Computed values

Task: estimate the r2SCAN+rVV10 result for ScAlCO (R-3m, no. 166).
Answer: elastic shear modulus 131 GPa and modulus of elasticity 318 GPa

Task: estimate the DFT (r2SCAN) result for YFe2Ga (Pmma).
Answer: elastic shear modulus 55 GPa and modulus of elasticity 136 GPa

Q: What does DFT (r2SCAN) give for Sr5Mn2N6 (C2/c, no. 15)?
A: The elastic shear modulus is 40 GPa and the modulus of elasticity is 104 GPa.

Q: What does DFT (r2SCAN) give for TaMoN (P4/nmm, no. 129)?
A: The elastic shear modulus is 184 GPa and the modulus of elasticity is 465 GPa.

Task: estimate the DFT (r2SCAN) result for Cu3PSe4 (I-42m, no. 121).
Answer: elastic shear modulus 30.2 GPa and modulus of elasticity 79.5 GPa

Q: What does DFT (r2SCAN) give for Sr2SiS4 (P21/m, no. 11)?
A: The elastic shear modulus is 18 GPa and the modulus of elasticity is 48 GPa.

Q: What does DFT (r2SCAN) give for Mn3Sb (P63/mmc, no. 194)?
A: The elastic shear modulus is 36 GPa and the modulus of elasticity is 91 GPa.

Task: estimate the r2SCAN+rVV10 result for ScAs3Te6 (P21/m, no. 11).
Answer: elastic shear modulus 15 GPa and modulus of elasticity 38 GPa

Q: What does r2SCAN+U give for Co3TeO6 (C2/c, no. 15)?
A: The elastic shear modulus is 56 GPa and the modulus of elasticity is 147 GPa.

Task: estimate the r2SCAN+rVV10 result for ZnSe.
Answer: elastic shear modulus 30 GPa and modulus of elasticity 78 GPa
Experimentally, it has a shear modulus of 29.1 GPa and a Young's modulus of 70.9 GPa.

Q: What does r2SCAN+U give for La4Mo2O11 (P42/n, no. 86)?
A: The elastic shear modulus is 59 GPa and the modulus of elasticity is 154 GPa.

Q: What does DFT (r2SCAN) give for MgGeN2 (I-42d, no. 122)?
A: The elastic shear modulus is 87 GPa and the modulus of elasticity is 222 GPa.

Q: What does DFT (r2SCAN) give for Na2Zn2O3 (P43212, no. 96)?
A: The elastic shear modulus is 33 GPa and the modulus of elasticity is 87 GPa.

Task: estimate the DFT (r2SCAN) result for Ti3Nb2C4 (C2/m, no. 12).
Answer: elastic shear modulus 149 GPa and modulus of elasticity 365 GPa

Q: What does DFT (r2SCAN) give for Th5PSe4 (I4/m, no. 87)?
A: The elastic shear modulus is 34 GPa and the modulus of elasticity is 93 GPa.

Q: What does DFT (r2SCAN) give for TiV2C2 (R-3m, no. 166)?
A: The elastic shear modulus is 140 GPa and the modulus of elasticity is 351 GPa.